DFT (r2SCAN) predicts that Ni (I4/mmm, tetragonal) has a density of states N(E) averaged over approximately E_F ± 0.2 eV of 1.030 states/eV per atom, an avg. Fermi velocity v_F of 4.155 10⁵ m/s and a largest single-site spin moment (m_max) of 0.741 μ_B. In the lab, Ni (Fm-3m) shows an ordered moment of 0.6 μB (for Ni, reduced to saturation at 0 K). r²SCAN+D3(BJ)-ATM+SOC gives AuAlCl4 (R-3m, rhombohedral) a density of states N(E) averaged over approximately E_F ± 0.2 eV of 0.931 states/eV per atom. GFN1-xTB (tight binding) gives Zr3S4 (Cmmm, orthorhombic) (+1.5% biaxial strain parallel to (100)) a density of states N(E) averaged over approximately E_F ± 0.2 eV of 3.617 states/eV per atom and a ⟨σ_∥⟩ (tension positive) of 1.197 GPa. PBE+D3 predicts that AuInSSe (P3m1, trigonal) (remark: doubtful: the k-mesh, or the interpolation on it, may be too coarse) has a density of states N(E) averaged over approximately E_F ± 0.2 eV of 0.225 states/eV per atom. PBE+D3(BJ) predicts that Nb2SeTe3 (P3m1, trigonal) has a density of states N(E) averaged over approximately E_F ± 0.2 eV of 1.042 states/eV per atom, a Hill shear modulus of 15.47 GPa, an E_Hill of 41.48 GPa, an elastic stiffness coefficient c11 of 95.84 GPa, an elastic stiffness coefficient c12 of 40.09 GPa and an elastic stiffness coefficient c13 of 13.47 GPa. DFT-PBEsol gives TiNbP2 (P-6m2) (at 6 GPa) a density of states N(E) averaged over approximately E_F ± 0.2 eV of 0.640 states/eV per atom and an avg. Fermi velocity v_F of 3.845 10⁵ m/s. DFT-PBEsol predicts that Pb2CoZnS4 (P4/mmm, tetragonal) has a density of states N(E) averaged over approximately E_F ± 0.2 eV of 0.581 states/eV per atom, a spin polarization around the Fermi energy of -75.68 % and a largest single-site spin moment (m_max) of 1.417 μ_B. DFT-PBE gives MoWN2 (Pmm2) a density of states N(E) averaged over approximately E_F ± 0.2 eV of 0.516 states/eV per atom and an avg. Fermi velocity v_F of 5.518 10⁵ m/s. AM05 predicts that AgCo (P-6m2, hexagonal) has a density of states N(E) averaged over approximately E_F ± 0.2 eV of 1.262 states/eV per atom, an avg. Fermi velocity v_F of 2.829 10⁵ m/s, a spin polarization around the Fermi energy of -75.35 % and a largest single-site spin moment (m_max) of 1.682 μ_B. vdW-DF-C09 gives TaOS (Cmmm, orthorhombic) a density of states N(E) averaged over approximately E_F ± 0.2 eV of 0.487 states/eV per atom. DFT-PBE predicts that Mo2Ag2Cu (I4mm, tetragonal) has a density of states N(E) averaged over approximately E_F ± 0.2 eV of 0.773 states/eV per atom, a Hill shear modulus of 54.24 GPa, an E_Hill of 146.6 GPa, an elastic stiffness coefficient c11 of 310.2 GPa, an elastic stiffness coefficient c12 of 84.54 GPa and an elastic stiffness coefficient c13 of 125.6 GPa. DFT-PBE gives Cd2AsI (P-6m2, hexagonal) (external pressure of 2 GPa) a density of states N(E) averaged over approximately E_F ± 0.2 eV of 0.229 states/eV per atom and an avg. Fermi velocity v_F of 4.989 10⁵ m/s. rev-vdW-DF2 gives Ni3Ag3Sn2 (P4mm, tetragonal) (external pressure of 10 GPa) a density of states N(E) averaged over approximately E_F ± 0.2 eV of 0.432 states/eV per atom. DFT (r2SCAN) gives La2CuTiS6 (Fm-3m, cubic) a density of states N(E) averaged over approximately E_F ± 0.2 eV of 0.281 states/eV per atom. LDA (VWN) gives L10 FePt (P4/mmm, tetragonal) a density of states N(E) averaged over approximately E_F ± 0.2 eV of 0.679 states/eV per atom, an avg. Fermi velocity v_F of 4.800 10⁵ m/s, a spin polarization around the Fermi energy of -32.03 % and a largest single-site spin moment (m_max) of 2.815 μ_B. Experimentally, FePt (P4/mmm) has an ordered moment of 2.8 μB (for Fe, by neutron diffraction, on a bulk sample). DFT-PBEsol predicts that Mn4HgPb (P-6m2) (-2.4% biaxial strain in the (10-10) plane) has a density of states N(E) averaged over approximately E_F ± 0.2 eV of 0.942 states/eV per atom, a spin polarization around the Fermi energy of 15.74 %, a largest single-site spin moment (m_max) of 3.314 μ_B and a ⟨σ_∥⟩ (tension positive) of -3.210 GPa.